{"compound": "LuY3W2O12", "space_group": "#13", "method": "r2SCANh", "volume [Å³/atom]": 12.2}
{"compound": "Na3Li3Al2F12", "space_group": "Ia-3d", "method": "PBE0", "volume [Å³/atom]": 11.2, "lab value": "volume = 11.13 Å³/atom (diffraction)"}
{"compound": "Na3NiF6", "space_group": "C2/m", "method": "r2SCAN+U", "volume [Å³/atom]": 12.3, "lab value": "Na3NiF6 (P21/c): volume = 12.11 Å³/atom (diffraction)"}
{"compound": "Li3Sb5O13", "space_group": "P1", "method": "DFT-r2SCAN", "volume [Å³/atom]": 13.0}
{"compound": "ruarsite (RuAsS)", "space_group": "P21/c", "method": "DFT-r2SCAN", "volume [Å³/atom]": 16.4}
{"compound": "wurtzite-derived zinc antimony nitride", "method": "DFT-HSE06", "volume [Å³/atom]": 12.9}
{"compound": "MnBr2", "space_group": "C2/m", "method": "r2SCAN+U+rVV10", "volume [Å³/atom]": 26.6}
{"compound": "Cs3CrCl6", "space_group": "#14", "method": "DFT-PBE", "volume [Å³/atom]": 35.5}